DFT results

Formula	Symmetry	Case	Theory	Result	measured
In2GaAs3	Imm2	on the lattice of In2GaP3	DFT-HSE06	calculated smallest valence-to-conduction band gap at the same k-point 1.318 eV	-
ordered Sn₀.₂₅Ge₀.₂₅Si₀.₅O₂	Cmm2	uniaxially strained by -2% along [100]	DFT (LDA)	calculated smallest valence-to-conduction band gap at the same k-point 2.006 eV	-
ordered GaP₀.₂₅As₀.₇₅	Amm2	-	HSEsol	calculated smallest valence-to-conduction band gap at the same k-point 1.273 eV	GaP0.25As0.75 (alloy, F-43m): band gap = 1.72 eV (film, photoluminescence)
B₂GeO₆Pb	R3̄	biaxially strained by +3% in the (0001) plane, cell otherwise fixed	DFT (LDA)	calculated smallest valence-to-conduction band gap at the same k-point 3.820 eV	-
MoSe2	-	sheet	HSE06@PBE	calculated smallest valence-to-conduction band gap at the same k-point 1.978 eV	-
ordered MoS₀.₂₅Se₁.₇₅	Pm	-	PBE0	calculated smallest valence-to-conduction band gap at the same k-point 2.369 eV	-
BrS₃	-	2D form	DFT-PBE	calculated smallest valence-to-conduction band gap at the same k-point 0.216 eV	-
BiMnNa	P4/nmm	-	DFT-HSE06	calculated smallest valence-to-conduction band gap at the same k-point 1.106 eV; largest on-site spin moment 4.340 μB	ordered moment = 4.5 μB (for Mn, give or take 0.1, at 16 K, by neutron diffraction)